Calculated properties

BaSrZn2O2S2 (space group Amm2) | HSEsol | computed band gap Eg: 3.35 eV
HfSbCl (space group P3m1) | PBE+D3(BJ) | computed band gap Eg: 0.00 eV
Ta-W-Mo compound TaWMo (space group I4mm), (100) facet, film thickness 9.5 Å | DFT (PBE) | computed band gap Eg: 0.00 eV
TiCrSb2, (10-10) film, about 14 Å thick, with P for the outermost Sb | r2SCAN meta-GGA (remark: doubtful) | computed band gap Eg: 0.00 eV
Bi3SbS2Te4 (space group Cm), (010) surface, 8.4 Å film | BLYP | computed band gap Eg: 0.40 eV
Pb2P2S7 (space group C2) | HSE06@PBE | computed band gap Eg: 2.40 eV
MgZnO2 (space group P3m1), (11-20) surface, 4.9 Å film | DFT (PBEsol) | computed band gap Eg: 2.26 eV; vs measured: Mg0.5Zn0.5O (alloy): band gap 4.5 eV (film)
In4BiP3 (space group I4mm) | DFT (PBE) | computed band gap Eg: 0.00 eV
zirconium titanium oxide ZrTiO4 (space group Pc) | HSE06 hybrid DFT | computed band gap Eg: 4.57 eV; vs measured: ZrTiO4 (alloy, Pbcn): band gap 3.65 eV (diffuse reflectance at room temperature)
indium aluminum arsenide In2AlAs3 (space group P3m1) | HSEsol | computed band gap Eg: 0.71 eV
fcc Ru, (111) facet, film thickness 15.4 Å | WC | computed band gap Eg: 0.00 eV; vs measured: bulk Ru (hexagonal, P63/mmc): band gap 0 eV (a metal, no gap)
Lu-Th-Al compound LuThAl6 (space group P-6m2) | DFT-LDA | computed band gap Eg: 0.00 eV
strontium gold arsenide SrAu2As2 (space group P4/nmm), (100) facet, film thickness 9.0 Å | revPBE+D3(BJ) | computed band gap Eg: 0.00 eV
ruthenium selenide RuSe2 (space group Pnnm) | DFT (PBEsol) | computed band gap Eg: 0.59 eV; vs measured: RuSe2 (Pa-3): band gap 0.9 eV
NaLiTaNbO6 (space group C2) | DFT (PBE) | computed band gap Eg: 3.87 eV
wurtzite MgO (space group P6_3mc) | HSE06 hybrid DFT | computed band gap Eg: 5.15 eV; vs measured: MgO (phase not stated): band gap 7.8 eV (bulk value, approximate)
Ru-Rh compound RuRh (space group C2/m), (001) facet, film thickness 12.3 Å | r2SCAN meta-GGA | computed band gap Eg: 0.00 eV
Re-Fe compound ReFe3 (space group P6_3/mmc), (0001) facet, film thickness 6.1 Å | DFT (PBEsol) (remark: doubtful) | computed band gap Eg: 0.00 eV
Ba2SrHfTi2O9 (space group Cmmm) | PBEsol+U | computed band gap Eg: 2.38 eV
iridium boride Ir2B3 (space group C2/m) | optB88-vdW | computed band gap Eg: 0.00 eV
magnesium hafnium oxide MgHf2O5 (space group Cmcm), (001) facet, film thickness 10.4 Å | HSE06@PBE | computed band gap Eg: 5.16 eV
CdI2-type MgI2, 2D sheet, 3L | DFT-LDA | computed band gap Eg: 3.45 eV
tetragonal AgInSe2, (110) facet, film thickness 4.3 Å | r2SCAN meta-GGA | computed band gap Eg: 2.23 eV; vs measured: bulk AgInSe2 (chalcopyrite, I-42d): band gap 1.24 eV
gamma-CuI (space group F-43m) | HSE06+D3(BJ) | computed band gap Eg: 2.69 eV; vs measured: band gap 3.06 eV (sphalerite, 298 K)
potassium lanthanum zirconium oxide KLaZr2O6 (space group P4/mmm) | PBE0+D3(BJ)-ATM | computed band gap Eg: 5.26 eV
Ti2SO (space group Imm2), (010) facet, film thickness 6.1 Å | r2SCAN meta-GGA | computed band gap Eg: 0.00 eV
In2SeS (space group R3m) | PBE0@PBE | computed band gap Eg: 1.71 eV
CdPO3, 2D sheet | HSE06 hybrid DFT | computed band gap Eg: 3.25 eV
zirconium titanium chloride ZrTiCl8 (space group P2) | HSE06 hybrid DFT | computed band gap Eg: 3.73 eV
HfZrTa2Nb2N6 (space group Cm) | r2SCAN meta-GGA | computed band gap Eg: 0.00 eV
TiSnS4 (space group Imma), (110) surface, 5.0 Å film | HSE03 | computed band gap Eg: 1.38 eV
body-centered tetragonal ZnO, (110) facet, film thickness 9.8 Å | HSE06@PBE | computed band gap Eg: 2.82 eV; vs measured: bulk ZnO (wurtzite, P63mc): band gap 3.2 eV